DFT results

Crystal  Symmetry  Case  Method  Remark  Result  measured
ZrTiVN3  P3m1  -  rev-vdW-DF2  -  density of states within about 0.4 eV of the Fermi energy 0.548 states/eV per atom  -
Au6GaAlF12  R-3m  -  DFT (PBEsol)  doubtful: the gap is so narrow that the bands may be crossed or inverted  calculated band gap Eg 0.03 eV  -
IrCo  P63/mmc  -  rSCAN  not the ground state  maximum local spin moment 2.177 Bohr magnetons  -
CSi2O6  C222  -  DFT (PBE)  -  calculated Eg^dir 6.013 eV  -
SnGeO4  P-421m  -  GLLB-SC  -  me* 0.23 m₀  -
ZrSnSe4  P2/m  at 4 gigapascals  PBE+D3(BJ)  -  length of lattice vector a 5.695 Å; b-axis lattice constant 3.706 Å; cell parameter along the c axis 6.570 Å; ρ_calc 6.300 g/cm3; mean nearest-neighbor separation 2.669 Å; average Zr-site bond length (6 nearest neighbors) 2.671 Å  -
Ga5PAs4  I-4  (001) biaxial strain, ε = -1.5%  PET-OMat-S (machine-learned potential)  -  strain energy Es 3.484 meV atom⁻¹; direction-averaged in-plane stress σip (positive for tension) -1.642 GPa  -
AlBNP  P3m1  +2% (0001) biaxial strain, out-of-plane dimension fixed  GW (G₀W₀@PBE)  -  calculated band gap Eg 2.13 eV  -
TaNbO4  Cmmm  -  DFT (PBEsol)  -  formation energy -2.63 eV per atom  -
iron(II) bromide (FeBr2)  -  2D sheet, biaxial in-plane strain ε = +1%  MACE-MPA-0 (machine-learned potential)  -  lowest zone-centre optic mode frequency (negative when imaginary) 76.83 1/cm  -
Ca2MgNiO6  P4/mmm  -  DFT (PBEsol)  -  density of states within about 0.2 eV of the Fermi energy 0.629 states/eV per atom; spin polarization P close to the Fermi level -68.65 %  -
TiTaC2  R-3m  (0001) biaxial strain, ε = +1.5%  PET-OMat-S (machine-learned potential)  -  strain energy Es 8.307 meV atom⁻¹; direction-averaged in-plane stress σip (positive for tension) 8.175 GPa  -
YZrCo6  R3m  -  DFT (PBE)  -  length of lattice vector a 4.867 Å; cell parameter along the c axis 48.78 Å  -
h-boron nitride  -  -  GW (G₀W₀@PBE)  -  calculated band gap Eg 4.92 eV  band gap = 6.4 eV (hexagonal, approximate)
Hg2SeS  P-4m2  -3.6% biaxial strain in the (100) plane  DFT (PBE)  -  lowest zone-centre optic mode frequency (negative when imaginary) 16.13 1/cm  -
HfSnSi2O8  Immm  -  DFT (PBE)  -  me* 0.32 m₀  -
NiMo  Pm-3m  lattice parameters set to NiFe values  vdW-DF-cx  -  magnetization M 0.00 Bohr magnetons per atom  -
MgZn4S5  R3m  uniaxial [11-20] strain of -3.6%  DFT (PBEsol)  -  strain energy Es 7.409 meV atom⁻¹; stress along the uniaxial loading direction (positive for tension) -3.240 GPa  -
SbNbC2  -  sheet, +2.4% uniaxial strain in its plane, at right angles to a shortest lattice vector, other dimensions held  SevenNet-0 (machine-learned potential)  -  strain energy Es 3.864 meV atom⁻¹; uniaxial stress (tension positive) 1.992 N/m  -
tellurium (Te)  Pm-3m  -  DFT (PBE)  -  DOS(EF) 0.571 states/eV per atom; average vF 15.63 10⁵ m/s  -
LiSrGaP2  I-4m2  uniaxial [110] strain of -2%  SevenNet-l3i5 (machine-learned potential)  without LO-TO splitting  top zone-centre optical mode 431 1/cm  -
InGaTe2  I4/mcm  +3.6% (001) biaxial strain, out-of-plane dimension fixed  DFT (PBE)  -  lowest zone-centre optic mode frequency (negative when imaginary) -31.68 1/cm  -
stannite-type Cu2HgGeS4  -  +2.25% (001) biaxial strain, out-of-plane dimension fixed  r2SCAN meta-GGA  -  mean nearest-neighbor separation 2.335 Å; distance from mercury to the closest atom in its first coordination shell 2.613 Å; maximum first-shell bond length around mercury 2.613 Å  -
InCuO  Cmme  at 1.5 gigapascals  DFT (PBEsol)  doubtful  density of states within about 0.2 eV of the Fermi energy 0.113 states/eV per atom  -
MnCoF4  Cmmm  -  PET-OMat-S (machine-learned potential)  without LO-TO splitting  top zone-centre optical mode 470 1/cm  -
zirconium tetrachloride (ZrCl4)  P2/c  at 2 gigapascals  r2SCAN+D3(BJ)  -  average volume per atom 24.6 Å³ per atom  ZrCl4 (P2/c) at ambient pressure: volume = 27.82 Å³/atom (diffraction)
Mg2SnGeO6  Cm  (100) biaxial strain, ε = +0.8%  rigid-ion Morse (force field)  -  strain energy Es 0.916 meV atom⁻¹; direction-averaged in-plane stress σip (positive for tension) 1.520 GPa  -
Zr2S3Se  P3m1  -  PET-OMat-S (machine-learned potential)  doubtful: it includes the strain energy of another functional's geometry  formation energy -1.50 eV per atom  -
Ir2RuCuAl8  Cmmm  -  SevenNet-0 (machine-learned potential)  -  lowest zone-centre optic mode frequency (negative when imaginary) -92.93 1/cm  -
PbSrTa2O6  P4/mmm  (110) biaxial strain, ε = +1.5%  r2SCAN+SOC  -  density of states within about 0.2 eV of the Fermi energy 0.412 states/eV per atom  -
β-lutetium borate  -  (0001) biaxial strain, ε = -1%  PBE+D3(BJ)  -  calculated Eg^dir 5.530 eV  -
Ni5CuSe6  R-3  -  DFT-LDA  -  formation energy -0.23 eV per atom  -